Simulation summary

PET-MAD-S 1.6+D3(BJ) (machine-learned potential) gives a two-dimensional structure of antimony selenide (Pnma, orthorhombic) (layer number N = 1) a cleavage energy of 0.44 J/m².
DFT-PBEsol predicts that W2MoSi6 (C222, orthorhombic) has a lattice constant a of 4.579 Å, a lattice constant b of 7.941 Å, a lattice constant c of 6.598 Å, a density of 8.751 g/cm³, a mean distance to the nearest neighbour of 2.558 Å and a shortest distance between two atoms of 2.552 Å.
DFT-PBEsol predicts that a neutral H interstitial in NaI (Fm-3m) (32-atom cell) has a largest shift of a host atom of 0.097 Å.
DFT-PBEsol predicts that millerite (NiS) (R3m) has a volume of 13.2 Å³ per atom. Experiment gives it a volume of 13.96 Å³/atom (diffraction).
MACE-MPA-0 (machine-learned potential) predicts that the neutral As self-interstitial (As_i) in Al2AsSb (P3m1, trigonal) (48-atom supercell, elemental reference states) has a defect formation energy of 2.05 eV.
DFT-PBEsol predicts that the (11-20) facet of BeZn2S3 (P3m1, trigonal) (7.3 Å thin film) has an electron affinity of 3.23 eV.
DFT-PBEsol gives In-site Cd (Cd_In) in In2Ga5P7 (Imm2, orthorhombic) (substituted fraction x = 1/4) a lattice constant a of 3.873 Å, a lattice constant b of 27.71 Å, a lattice constant c of 5.587 Å, a mean distance from the doped site to its 4 nearest neighbours of 2.509 Å and a change in volume per atom of -0.450 %.
DFT-PBE gives Li2FeTe2 (P-4m2, tetragonal) (remark: not the ground state) a lattice constant a of 4.402 Å and a lattice constant c of 6.658 Å.
DFT-PBEsol gives MgCdZn2O4 (Pm, monoclinic) a calculated widest gap near the Fermi level of 0.784 eV and a calculated gap between filled and empty levels of 0.784 eV.
DFT-PBEsol gives a neutral Hf vacancy in rock-salt HfC (Fm-3m) (32-atom cell) a density of states within about 0.4 eV of the Fermi level of 0.248 states/eV per atom.
PET-OMAD-S (machine-learned potential) gives Ge-site Si (Si_Ge) in Ti4AlGeC2 (P-6m2, hexagonal) (substituted fraction x = 1/4) a substitution energy of 0.12 eV.
DFT-PBE predicts that PbSn4Se5 (I4/mmm) has a volume of 28.2 Å³ per atom.
PBE+D3(BJ) predicts that the (11-20) facet of CdHgTe2 (R3m, rhombohedral) (6.9 Å thin film) has an ionization potential of 4.93 eV.
MACE-MPA-0 (machine-learned potential) predicts that In2SnPb (I-42d, tetragonal) has a volume of 29.5 Å³ per atom.
RPBE gives Cs2Pt3S4 (Fmmm, orthorhombic) (remark: doubtful: it relaxed to a cell whose proportions differ from the given one's by over 8%) a hole mass (harmonic mean over directions) of 2.655 m_e.
DFT-PBEsol gives Pt-site Zn (Zn_Pt) (site 1 of 3) in tetragonal Pt3Al (P4/mbm, tetragonal) (with 8.33% zinc) (remark: doubtful: this method may have relaxed the cell to another structure than the given one) a density of states within about 0.4 eV of the Fermi level of 0.382 states/eV per atom.
PW91 predicts that Hf-site Ta (Ta_Hf) (8-fold site) in Hf3TiO8 (Fmm2, orthorhombic) (substituted fraction x = 1/6) (remark: doubtful) has a net spin moment of the cell of 1 μB.
DFT (LDA) predicts that LiBiHfTiO6 (R3) has a hole mass (harmonic mean over directions) of 2.096 m_e.
PBE+D4 gives a two-dimensional structure of In6TeSe2S3 (Cm, monoclinic) (layer count 2) a calculated band gap of 1.06 eV.
PET-OMat-S (machine-learned potential) gives the (10-10) facet of NiAs-type manganese antimonide (14.2 Å thin film) a surface energy of 0.78 J/m².
DFT-PBE gives the (0 1 0) facet of FeCoB (Pbcm, orthorhombic) (10.1 Å thin film) a surface energy of 3.13 J/m².
DFT-PBEsol gives the (100) surface of NiFe (C2/m) (16.2 Å film) a work function of 5.03 eV.
DFT-PBEsol predicts that HfZrSi2O8 (I-4m2, tetragonal) has a volume of 10.8 Å³ per atom.
MACE-MPA-0 (machine-learned potential) gives RbNaTiO3 (C2/c) a volume of 15.5 Å³ per atom.
SCAN gives Ba2ZrSnO6 (Fm-3m, cubic) an energy of formation of -3.12 eV per atom.
BLYP predicts that Cr (Im-3m) (remark: doubtful) has a volume of 11.9 Å³ per atom. In the lab, it shows a volume of 11.99 Å³/atom (diffraction).
DFT-PBE predicts that inverse perovskite Sc3InC has a lattice constant a of 4.553 Å, a density of 4.604 g/cm³, a mean distance to the nearest neighbour of 2.465 Å and a mean distance from C to its 6 nearest neighbours of 2.276 Å. Experiment gives it a = 4.54 Å (powder).
DFT-PBEsol gives the (1 1 0) facet of Ta3Mo3N4 (P4mm, tetragonal) (6.4 Å thin film) a work function of 3.72 eV.
DFT-PBE gives Y substituting for Sc in ScFe2 (Fd-3m) (1 in 8) a density of states within about 0.4 eV of the Fermi level of 0.835 states/eV per atom, a net spin moment of the cell of 22.44 μB and a largest spin moment on one atom of 1.796 μB.
DFT-PBEsol predicts that ZrTiWSi6 (P2, monoclinic) has a density of states within about 0.4 eV of the Fermi level of 0.286 states/eV per atom.
r2SCAN0 gives a neutral missing Zn atom (V_Zn) (site 3 of 3) in MgZn3O4 (R3m, rhombohedral) (32 atoms per supercell) a calculated widest gap near the Fermi level of 1.679 eV, a calculated gap between filled and empty levels of 1.073 eV, a net spin moment of the cell of 2 μB and a largest spin moment on one atom of 0.533 μB. Experiment gives MgZn3O4 (alloy, P63mc) a band gap of 3.83 eV (film, optical absorption).
DFT-PBEsol gives the (0 1 0) facet of Ni2GeSi (Pmc2_1, orthorhombic) (5.7 Å thin film) (remark: doubtful: it includes the strain energy of another functional's geometry) a surface energy of 2.14 J/m².